| Compound | Symmetry | Case | Method | Result | measured |
|---|---|---|---|---|---|
| Ga5NP2As2 | R3m | - | PET-OMAD-S (machine-learned potential) | volume 19 Å³ per atom | - |
| gamma-manganese monosulfide | - | spin spiral with a rotation angle of 90° | BLYP | magnetic moment 0.0 μB per atom | - |
| AgCo₄Ni₃ | No. 156 | -0.75% equibiaxial strain in (0001) | r²SCAN | volume 11 Å³ per atom | - |
| Ag₄Mo | No. 139 | - | TM | density of states within about 0.2 eV of the Fermi level 0.435 states/eV per atom | - |
| Ti6N6TeS2 | P-31m | - | HSEsol | computed band gap 0.0 eV | - |
| Lu₂Ni₂O₇ | No. 227 | - | PET-OMAD-S (machine-learned potential) | longitudinal speed of sound in a polycrystal 6.820 km/s; transverse speed of sound in a polycrystal 3.458 km/s; elastic Debye temperature 532.2 K | - |
| As₃GaIn₄P₂ | No. 44 | - | r²SCAN | density 6.361 g/cm³; mean distance to the nearest neighbour 2.719 Å; lattice constant a 3.872 Å; lattice constant b 5.556 Å; lattice constant c 19.80 Å; mean distance from the P site to its 6 nearest neighbours 2.732 Å | - |
| AsSbScY | No. 160 | - | HSE | computed band gap 0.0 eV | - |
| C₈H₆CrSe₄ | No. 2 | - | GW (G0W0 from r2SCAN) | computed smallest direct gap 2.873 eV | - |
| wurtzite cadmium telluride | No. 186 | - | DFT-LDA | computed smallest direct gap 0.688 eV | CdTe (P63mc): band gap = 1.47 eV (film, UV-Vis absorption) |
| CoGa₆La | No. 123 | - | HSE | lowest optical phonon at the zone centre (negative if imaginary) 71.29 cm⁻¹ | - |
| Cs₂UO₂Cl₄ (cesium uranyl tetrachloride) | No. 12 | +1.5% equibiaxial strain in (010) | r2SCAN+SOC | volume 30 Å³ per atom | unstrained Cs2UO2Cl4 (C2/m): volume = 29.24 Å³/atom (diffraction) |
| Al₂C₂Cr₃ | No. 65 | at the lattice parameters of Cr₃Al₂B₂ | r²SCAN | magnetic moment 0.4 μB per atom | - |
| BrCl₃Cs₂Cu | No. 107 | - | r²SCAN | density of states within about 0.2 eV of the Fermi level 0.508 states/eV per atom | - |
| Al₃As₄In₅Sb₄ | No. 160 | - | GGA-PBEsol | volume 29 Å³ per atom | - |
| Co3Ge2S2 | R-3m | - | MACE-MPA-0 (machine-learned potential) | formation energy -0.3 eV per atom | - |